Computed values

According to PBEsol, wurtsalt ZrZnN$_2$ (P3m1, No. 156) has an average volume per atom of 12.1 Å³ per atom.
At the rSCAN level, SiGeO4 (I-4m2) shows an average volume per atom of 9.5 Å³ per atom.
Experimentally, Ga2IrLi (Fm-3m) has a volume of 13.53 Å³/atom (diffraction). According to r²SCAN, full-Heusler Ga$_2$IrLi has an average volume per atom of 13.7 Å³ per atom.
According to LDA, Hg$_5$SSe$_4$ (I$\bar{4}$m2, No. 119) has an average volume per atom of 27.5 Å³ per atom.
According to PET-OMAD-S (machine-learned potential), AuPt$_2$Mg$_3$ (P4/mmm, No. 123) (-1.5% (110) biaxial strain) has an average volume per atom of 15.7 Å³ per atom.
At the r2SCAN+D3(BJ) level, C$_5$P$_4$ (R3c, No. 161) shows an average volume per atom of 21.6 Å³ per atom.
At the PBE0 level, cesium dichlorobromide (R$\bar{3}$m, No. 166) shows an average volume per atom of 35.1 Å³ per atom.
According to MACE-MPA-0 (machine-learned potential), NbTiC$_2$ (Pmm2, No. 25) has an average volume per atom of 11.3 Å³ per atom.
As measured, Au3Zn (Cmce) has a volume of 16.26 Å³/atom (diffraction). At the PET-OMAD-S (machine-learned potential) level, Au3Zn (I4/mmm) shows an average volume per atom of 16.2 Å³ per atom.
According to PET-OMat-S+D3(BJ) (machine-learned potential), CaBaAs$_2$ (P$\bar{6}$m2, No. 187) has an average volume per atom of 30.8 Å³ per atom.
According to LDA, NbIrAl2 (P4/mmm) has an average volume per atom of 14.6 Å³ per atom.
According to MACE-MPA-0 (machine-learned potential), Na$_2$K$_2$OSe (P4mm, No. 99) has an average volume per atom of 23.6 Å³ per atom.
When CdAl2Se4 (I-4) is measured, the volume is 25.20 Å³/atom (diffraction). At the HSE06 level, CdAl2Se4 (I-42m) shows an average volume per atom of 25.9 Å³ per atom.
In the lab, InAu3 (Pmmn) at ambient pressure shows a volume of 17.98 Å³/atom (diffraction). At the PET-OMAD-S (machine-learned potential) level, ε-InAu$_3$ (6 GPa) shows an average volume per atom of 17.1 Å³ per atom.
According to MACE-MPA-0 (machine-learned potential), Al$_6$Cu$_5$Co (C2/m, No. 12) (remark: doubtful: it relaxed to a cell whose proportions differ from the given one's by over 8%) has an average volume per atom of 13.0 Å³ per atom.
According to rSCAN, Al$_3$GaN$_4$ (P$\bar{4}$m2, No. 115) (-3.6% (001) biaxial strain) has an average volume per atom of 10.2 Å³ per atom.
According to TM, AlCo$_3$ (Fm$\bar{3}$m, No. 225) has an average volume per atom of 11.1 Å³ per atom.
According to HSE06+D3(BJ), zirconium ditelluride (R$\bar{3}$m, No. 166) has an average volume per atom of 29.1 Å³ per atom.
At the optB88-vdW level, Hg3CdSeTe3 (Pmm2) shows an average volume per atom of 35.5 Å³ per atom.
Experimentally, CaSi (Cmcm) has a volume of 24.22 Å³/atom (diffraction). According to PBEsol, CrB-type CaSi (Cmcm) has an average volume per atom of 23.1 Å³ per atom.
At the PBEsol level, PdCo$_4$ (C2/m, No. 12) shows an average volume per atom of 11.4 Å³ per atom.
At the PBEsol level, cesium hexabromoniobate(V) (R$\bar{3}$m, No. 166) shows an average volume per atom of 36.8 Å³ per atom.
At the PET-MAD-S 1.6 (machine-learned potential) level, AlBN$_2$ (R3m, No. 160) (20 GPa) shows an average volume per atom of 7.6 Å³ per atom.
According to PET-MAD-S 1.6 (machine-learned potential), Ag$_2$Mg$_2$Sr$_2$Si$_3$Ge (C2, No. 5) has an average volume per atom of 21.4 Å³ per atom.
According to LDA, Si$_3$GeSn$_2$ (I$\bar{4}$m2, No. 119) has an average volume per atom of 24.8 Å³ per atom.
At the optPBE-vdW level, Nb$_4$Si$_3$GeSe$_4$ (I$\bar{4}$2m, No. 121) shows an average volume per atom of 19.4 Å³ per atom.
According to HSE06, Mn$_2$MgO$_3$ (C2/m, No. 12) has an average volume per atom of 10.4 Å³ per atom.
At the r²SCAN level, AuAg$_2$MgBa (Imm2, No. 44) shows an average volume per atom of 24.9 Å³ per atom.
At the PET-OMat-S (machine-learned potential) level, RuTlLiH$_6$ (P312, No. 149) shows an average volume per atom of 10.7 Å³ per atom.
At the LDA level, Cu2Tl2Se3S (C2) (at 4 GPa) shows an average volume per atom of 22.5 Å³ per atom.
At the r²SCAN level, Sn6SiC (P3m1) (-0.75% biaxial strain in the (0001) plane) shows an average volume per atom of 28.0 Å³ per atom.
At the PET-MAD-S 1.6+D3(BJ) (machine-learned potential) level, CsClF6 (R-3m) (+2% uniaxial strain along [11-20]) shows an average volume per atom of 17.2 Å³ per atom.